Simulation summary

## Ga₃InBP₅(112̄0) (space group R3m), t_film = 7.6 Å
r2SCAN+SOC results
remark: doubtful: it includes the strain energy of another functional's geometry
specific surface energy: 0.6 J/m²

## La₂Sb (space group I4/mmm)
DFT-r2SCAN results
V/N: 33 Å³ per atom
measured: volume = 32.32 Å³/atom (diffraction)

## Bi₂SrO₄ (space group R3̄m), two-dimensional (2D) nanosheet, 1-layer slab
rev-vdW-DF2 results
electron affinity (EA): 1.7 eV

## PtTe₂ (space group P3̄m1), cadmium at the platinum position (Cd_Pt), 1 out of 9
DFT-PBEsol results
substitutional energy: 1.2 eV

## RuTi₄(101̄0) (space group R3̄m), t_film = 6.4 Å
DFT-HSE06 results
remark: doubtful: it includes the strain energy of another functional's geometry
specific surface energy: 2.6 J/m²

## Zr₂S₃ (space group P3̄1c), neutral zirconium vacancy (V_Zr) (site 1 of 3), 40-atom cell, S-rich growth conditions
SevenNet-0 (machine-learned potential) results
E_form: -1.3 eV

## TiZr₄C₅(001) (space group I4/mmm), t_film = 11.5 Å
r2SCAN+SOC results
electronic density of states near the Fermi level (within about 0.2 eV): 0.141 states/eV per atom

## Mg₄RbSb₃ (space group P4/mmm), neutral copper in an interstitial position (Cuᵢ), 32-atom supercell, referenced to the pure elements
DFT-PBEsol results
E_form: 1.2 eV